{"compound": "trigonal SeSnTe2Zn2", "space_group": "P3m1", "method": "rev-vdW-DF2", "formation energy per atom [eV atom⁻¹]": -0.29}
{"compound": "orthorhombic Fe2NiPt", "space_group": "Pmmm", "method": "vdW-DF-cx", "formation energy per atom [eV atom⁻¹]": -0.12}
{"compound": "trigonal Cd6S3Se2Te", "space_group": "P3m1", "method": "SevenNet-l3i5 (machine-learned potential)", "formation energy per atom [eV atom⁻¹]": -0.59}
{"compound": "NiPtAg2Ru4", "space_group": "P4/mmm", "method": "vdW-DF", "remark": "doubtful: it includes the strain energy of another functional's geometry", "formation energy per atom [eV atom⁻¹]": 0.70}
{"compound": "orthorhombic Au2CdCo4Li", "space_group": "Pmmm", "method": "PET-OMat-S (machine-learned potential)", "formation energy per atom [eV atom⁻¹]": 0.29}
{"compound": "elpasolite Cs2NaLaCl6", "space_group": "Fm-3m", "expt.": "formation enthalpy -2391 kJ/mol (ideal cryolite (elpasolite), cubic, single crystal, 298 K, solution calorimetry with thermochemical cycle)", "method": "r²SCAN", "remark": "doubtful: it includes the strain energy of another functional's geometry", "formation energy per atom [eV atom⁻¹]": -2.47}
{"compound": "CsSbI4", "space_group": "Cmmm", "method": "PBEsol", "formation energy per atom [eV atom⁻¹]": -0.87}
{"compound": "CaSrRu2O6", "space_group": "Imm2", "method": "PW91", "remark": "doubtful: it includes the strain energy of another functional's geometry", "formation energy per atom [eV atom⁻¹]": -2.02}